DFT results

## AgMg3Sb3 in P3m1
r2SCAN+rVV10 results
volume: 25.4 Å³ per atom

## PbIn2S4 in Pnma
DFT (r2SCAN) results
volume: 22.6 Å³ per atom
measured: volume 22.13 Å³/atom (diffraction)

## AlMn4Ti4 in I4mm
DFT (r2SCAN) results
volume: 14.1 Å³ per atom

## MnTe2 (manganese ditelluride) in Fd-3m
DFT (r2SCAN) results
volume: 28.0 Å³ per atom
measured: MnTe2 (Pa-3): volume 27.89 Å³/atom (diffraction)

## CuPtS2 in P-4m2
r2SCAN+rVV10 results
volume: 17.8 Å³ per atom

## In5Mg3RuTc in Cmcm, spin-restricted
DFT (r2SCAN) results
volume: 22.3 Å³ per atom

## GeHfO6Sn in P321, spin-restricted
r2SCAN+U+rVV10 results
volume: 11.1 Å³ per atom

## In5Si2 in R-3m
DFT (r2SCAN) results
volume: 26.1 Å³ per atom

## CuO6SbSr2 in I4/m
r2SCAN+U results
volume: 12.2 Å³ per atom

## Al5Fe2Ge3 in P3m1
DFT (r2SCAN) results
volume: 16.8 Å³ per atom

## Ge2S6Si in Pna2_1
r2SCAN+rVV10 results
volume: 22.5 Å³ per atom

## BiCu2V in I4/mmm
r2SCAN+rVV10 results
volume: 16.7 Å³ per atom

## Ba4MnFeNbSbO12 in P42mc
DFT (r2SCAN) results
volume: 13.4 Å³ per atom

## Ba3Bi4RhSc in P2_12_12_1
DFT (r2SCAN) results
volume: 35.8 Å³ per atom

## Pt2CrTiO6 in P-1
r2SCAN+U results
volume: 10.8 Å³ per atom

## O8Os3Ti in P2
DFT (PBEsol) results
volume: 10.2 Å³ per atom

## Al3LaTe6 in P2/c
r2SCAN+rVV10 results
volume: 33.0 Å³ per atom

## NiFeHfO5 in P21/c
r2SCAN+U results
volume: 11.0 Å³ per atom

## CuNi3O6 in Cmmm
DFT (r2SCAN) results
volume: 9.1 Å³ per atom

## MoTe5Ti2V in C2/m
r2SCAN+rVV10 results
volume: 23.8 Å³ per atom

## CdNa2O4Si in Pc
DFT (r2SCAN) results
volume: 13.7 Å³ per atom

## Al3NbO6 in C2/m
DFT (r2SCAN) results
volume: 10.2 Å³ per atom

## O5Sc2SeSr3 in P4/mmm
DFT (r2SCAN) results
volume: 16.6 Å³ per atom

## GeS2 (germanium(IV) sulfide) in Cmce, spin-restricted
r2SCAN+rVV10 results
volume: 23.9 Å³ per atom
measured: GeS2 (I-42d): volume 22.88 Å³/atom (diffraction)